Simulation summary

Q: What does HSE06 hybrid DFT give for delta-AuSn in P63/mmc?
A: The E_f is -0.1 eV atom⁻¹.
When it is measured, the formation enthalpy is -30.5 kJ/mol (at 273 K, by metal solution calorimetry).